DFT results

| Formula | Symmetry | System | Functional | Remark | Result | measured |
|---|---|---|---|---|---|---|
| Hf2TiS3Se3 | Cm | sheet, 1 layer | rev-vdW-DF2 | - | calculated band gap 0.2 eV | - |
| ScIn3O6 | No. 146 | substitutional Ti on the Sc site, sublattice concentration 1/4 | LDA | - | calculated widest gap near the Fermi level 2.011 eV; calculated gap between filled and empty levels 0.000 eV | - |
| ordered Cd0.75Hg0.25Te0.5S0.5 | No. 8 | - | Stillinger-Weber (force field) | - | transverse speed of sound in a polycrystal 1.970 km/s; elastic Debye temperature 212.9 K | - |
| CrSi2 (110) | No. 139 | 6.5 Å thick layer | PBEsol | doubtful | surface energy 2.3 J/m2 | - |
| AgInS2 | No. 33 | - | r²SCAN | - | lattice constant a 7.049 Å; lattice constant b 8.296 Å; lattice constant c 6.745 Å | a = 6.997, b = 8.273, c = 6.694 Å (diffraction, on the paper's own axes) |
| Al2CS | No. 160 | substitutional Ge on the Al site (3-fold site), x_Ge = 7.14% | PBE | - | calculated widest gap near the Fermi level 0.918 eV; calculated gap between filled and empty levels 0.000 eV | - |
| pyrite-type SiP2 (001) | No. 205 | 11.4 Å thick layer | r²SCAN | - | density of states within about 0.2 eV of the Fermi level 0.066 states/eV per atom | - |
| SnCSi6 | No. 160 | substitutional Bi on the Sn site, sublattice concentration 1/4 | optB86b-vdW | - | density of states within about 0.4 eV of the Fermi level 0.170 states/eV per atom | - |
| ordered Sn0.25Si0.75 | No. 146 | substitutional As on the Sn site (site 3 of 3), sublattice concentration 1/6 | PET-MAD-S 1.6 (machine-learned potential) | - | substitution energy 0.0 eV | - |
| Si-XII | - | - | PBE | - | lattice constant a 9.446 Å; lattice constant c 5.657 Å | - |
| ZrSnSe4 | No. 164 | neutral Se vacancy (site 2 of 4), calculated in a cell of 36 atoms | LDA | doubtful | net spin moment of the cell 0.167 μB; largest spin moment on one atom 0.046 μB | - |
| ordered Zr0.5Ti0.5Si (010) | No. 26 | 15.3 Å thick layer | LDA | - | work function 4.0 eV | - |
| La2NiO4 | No. 69 | - | PBE+U | doubtful: the cell isn't fully relaxed | volume 15 Å³/atom | La2NiO4 (Cmce): volume 13.46 Å³/atom (diffraction) |
| ordered ZnS0.5Se0.5 | No. 160 | substitutional Cl on the S site (site 2 of 2), sublattice concentration 1/8 | r²SCAN | - | lattice constant a 3.946 Å; lattice constant c 38.43 Å; mean distance from the doped site to its 4 nearest neighbours 2.573 Å; change in volume per atom 2.322 % | - |
| LaPtIn (10-10) | No. 189 | 6.7 Å thick layer | r2SCAN+SOC | - | density of states within about 0.2 eV of the Fermi level 0.778 states/eV per atom | - |
| Sb2SSeI2 | No. 26 | substitutional Te on the Se site, sublattice concentration 1/4 | HSE06@PBE | - | calculated widest gap near the Fermi level 1.733 eV; calculated gap between filled and empty levels 1.733 eV | - |
| ordered Hf0.125Zr0.875N | No. 12 | substitutional C on the N site (site 3 of 3), x_C = 12.5% | r²SCAN | - | density of states within about 0.4 eV of the Fermi level 0.291 states/eV per atom | - |
| CsCl-type VMn (110) | - | 4.1 Å thick layer | PBE | doubtful | surface energy 3.0 J/m2 | - |
| ZnSiN2 | P3m1 | (11-20) surface, 4.6 Å film | HSE06@PBE | - | calculated smallest direct gap 2.533 eV | - |
| zinc-blende AlP (110) | - | 7.7 Å thick layer | PBEsol | - | ionization potential 5.8 eV | - |
| ZrTiO4 | C2/m | (100) surface, 15.4 Å film | PBE | - | mean distance to the nearest neighbour 1.979 Å; distance between the film's outermost nuclei 14.21 Å; shortest distance between two atoms 1.914 Å | - |
| SnO2 | - | (001) film, about 8 Å thick, with vanadium in place of the outermost tin | HSE06 | - | electron affinity 4.2 eV | - |
| ordered PtGe0.25Si0.75 | No. 11 | substitutional Ag on the Pt site (next to 2 Ge, 4 Pt and 4 Si), x_Ag = 12.5% | PBEsol | - | density of states within about 0.4 eV of the Fermi level 0.293 states/eV per atom | - |
| cubic SrSnO3 | Pm-3m | - | rigid-ion Morse (force field) | - | shear modulus (Hill average) 92.96 GPa; Young's modulus (Hill average) 232.5 GPa; elastic constant C11 288.4 GPa; elastic constant C12 88.64 GPa; elastic constant C44 88.63 GPa; Poisson's ratio (Hill average) 0.250 | - |
| AuCd-type MoIr | - | - | PBE | - | formation energy -0.3 eV/atom | - |
| Nb2O5 | No. 11 | sheet, 2-layer slab | PBE | - | ionization potential 9.3 eV | Nb2O5 (phase not stated): ionisation energy 7.79 eV |
| YCu | No. 221 | substitutional Ga on the Cu site, sublattice concentration 1/16 | PBEsol | - | lattice constant a 3.433 Å; mean distance from the doped site to its 8 nearest neighbours 3.014 Å; change in volume per atom 0.613 % | - |
| ordered InP0.5Sb0.5 | No. 156 | neutral Sb-on-In antisite defect (next to 1 P and 3 Sb), calculated in a cell of 36 atoms | SCAN | doubtful | net spin moment of the cell 0.250 μB; largest spin moment on one atom 0.048 μB | - |
| GeSi3C3Sn | Cm | - | vdW-DF-C09 | doubtful: it includes the strain energy of another functional's geometry | formation energy 0.3 eV/atom | - |
| clinocervantite (SbO2) | - | (001) slab, 3.9 Å thick layer | r2SCAN+rVV10 | - | surface energy 1.2 J/m2 | - |
| orthorhombic tridymite (SiO2) | No. 20 | (110) slab, 13.2 Å thick layer | PBEsol | doubtful: it includes the strain energy of another functional's geometry | surface energy 1.8 J/m2 | SiO2 (phase not stated): mean surface energy 0.3 J/m² |
| HfSnS2Se2 | No. 6 | sheet, 2-layer slab | rev-vdW-DF2 | doubtful | work function 6.3 eV | - |